* beta-TaLi3O4, Ru-on-Ta substitution, 1 out of 4: HSE06 hybrid DFT (remark: doubtful: differences from other cells or methods may come from unequal k-meshes, smearings or other settings) largest single-site spin moment (m_max) 1.734 Bohr magnetons
* Ti2LaKO6 [P4/mmm], N-on-O substitution (site 2 of 3), x_N = 16.7%: r2SCAN meta-GGA (remark: doubtful) largest single-site spin moment (m_max) 0.555 Bohr magnetons
* FeF2 [C2/m], (110) surface, 9.2 Å film: HSE06 hybrid DFT (remark: not the ground state) largest single-site spin moment (m_max) 3.598 Bohr magnetons
* Cr3GaTiSe8 [R3m]: vdW-DF2 largest single-site spin moment (m_max) 2.828 Bohr magnetons
* GdVO4 [I41/amd], Ag substituting for V, 1 in 6: DFT (PBEsol) largest single-site spin moment (m_max) 6.878 Bohr magnetons
* scheelite-type VLuO4, C-on-O substitution, 1 out of 16: r2SCAN meta-GGA (remark: doubtful: differences from other cells or methods may come from unequal k-meshes, smearings or other settings) largest single-site spin moment (m_max) 0.906 Bohr magnetons
* NiBiO4 [I41md], (110) surface, 4.7 Å film: HISS largest single-site spin moment (m_max) 0.960 Bohr magnetons
* (010)-oriented BiIn2IrO8 surface [Cmmm], thickness t = 3.5 Å: r2SCAN+rVV10 (remark: not the ground state) largest single-site spin moment (m_max) 0.825 Bohr magnetons
* (110)-oriented monoclinic WNiO4 surface, thickness t = 7.1 Å: r2SCAN meta-GGA (remark: not the ground state) largest single-site spin moment (m_max) 1.652 Bohr magnetons
* (100)-oriented Ni2CaO5 surface [Pmmn], thickness t = 5.4 Å: DFT (PBEsol) largest single-site spin moment (m_max) 0.694 Bohr magnetons
* Pr2O2Te [I4/mmm]: HSE06 hybrid DFT largest single-site spin moment (m_max) 1.892 Bohr magnetons
* CoAg2Ba2O2Se2 [I4/mmm]: HSE06 hybrid DFT largest single-site spin moment (m_max) 2.696 Bohr magnetons [experimental value: ordered moment = 3.97 μB (for Co, 5 K, powder neutron diffraction)]
* (11-20)-oriented AmRbO2F2 surface [R-3m], thickness t = 4.2 Å: DFT (PBEsol) largest single-site spin moment (m_max) 3.325 Bohr magnetons
* Fe2BaP2O8 [R-3]: HSE06 hybrid DFT largest single-site spin moment (m_max) 3.687 Bohr magnetons [experimental value: ordered moment = 5 μB (for Fe, powder neutron diffraction)]
* (010)-oriented HfBi2FeO6 surface [P21/c], thickness t = 9.0 Å: r2SCAN meta-GGA largest single-site spin moment (m_max) 3.501 Bohr magnetons
* MnC6N6H8O2 [C2/m]: rVV10 largest single-site spin moment (m_max) 4.293 Bohr magnetons